How well do first-principles methods describe Sr4Ga(CN2)N3 (P21/c)?

Volume: calculated: r²SCAN 16.78 Å³/atom | measured: 16.73 Å³/atom (150 K, diffraction)